LuCo3B2 in P6/mmm / MS2 / cell parameter a: 4.976 Å / unit-cell parameter c: 2.921 Å [lab value: a = 4.959, c = 3.035 Å (298 K)]
tetragonal Br5 Rb1 Sn2 in I4/mcm / B3LYP / calculated electronic band gap: 3.71 eV [lab value: optical gap = 3.08 eV (powder, 295 K, diffuse reflectance)]
monoclinic Bi2 Mo2 O9 in P2₁/c / HSE06 / calculated smallest direct band-gap energy Eg,dir: 4.05 eV [lab value: optical gap = 2.7 eV (direct transition assumed, diffuse reflectance Tauc plot)]
chalcopyrite CuInSe₂ in I4̄2d / rev-vdW-DF2 / C33: 73.3 GPa / C44: 29.2 GPa / C66: 29.3 GPa
Mn5Si3-type Y₅Si₃ / MS2 / mean atomic volume: 24.5 Å3/atom
antimonselite (Sb₂Se₃) / GGA-PBE (remark: the highest polar mode's) / νTO(Γ): 220 cm⁻¹
cubic Ba₂YTaO₆ / r2SCAN0 / calculated smallest direct band-gap energy Eg,dir: 6.15 eV [lab value: band gap = 4.6 eV (powder, diffuse reflectance)]
monoclinic In4 P6 S18 in P2₁/c / PBE0 / mean atomic volume: 25.4 Å3/atom [lab value: volume = 22.39 Å³/atom (diffraction)]
trigonal Pt1 Se2 in P3̄m1 / optB88-vdW (remark: without LO-TO splitting) / maximum zone-center phonon frequency (no LO-TO splitting): 211 cm⁻¹
hcp Er / BLYP (remark: 4f moments left out) / m_spin(Er): 0.00 μB [lab value: ordered moment = 9 μB (hcp, for Er, neutron diffraction)]
orthorhombic In2 Te3 in Imm2 / GGA-PBE / formation enthalpy: -0.31 eV atom⁻¹ [lab value: In2 Te3 (ZnS type, F-43m): formation enthalpy = -199 kJ/mol (298 K)]
hexagonal Mn3 Sn1 in P6₃/mmc / r²SCAN / formation enthalpy: -0.04 eV atom⁻¹
alpha-TeO₂, single point on the r2SCAN geometry / r2SCAN with independent particles and HSE06's gap, where absorption reaches 1 per μm (remark: by direct transitions alone, 0.06 eV above the indirect gap) / calculated Eg,opt: 4.21 eV [lab value: optical gap = 3.75 eV (α)]
B2 LaMg / BEEF-vdW, with its ensemble's spread / formation enthalpy: -0.12 eV atom⁻¹ [lab value: formation enthalpy = -24.3 kJ/mol (β-brass type, 292 K)]
NaCl-type KBr / BLYP / εs: 6.0 [lab value: static permittivity = 4.9]
tetragonal Ge3 V5 in I4/mcm / PET-OMat (a learned potential that was trained on PBE), at its own relaxed structure and not DFT's / formation enthalpy: -0.37 eV atom⁻¹ [lab value: formation enthalpy = -331.8 kJ/mol (tetragonal, 298 K)]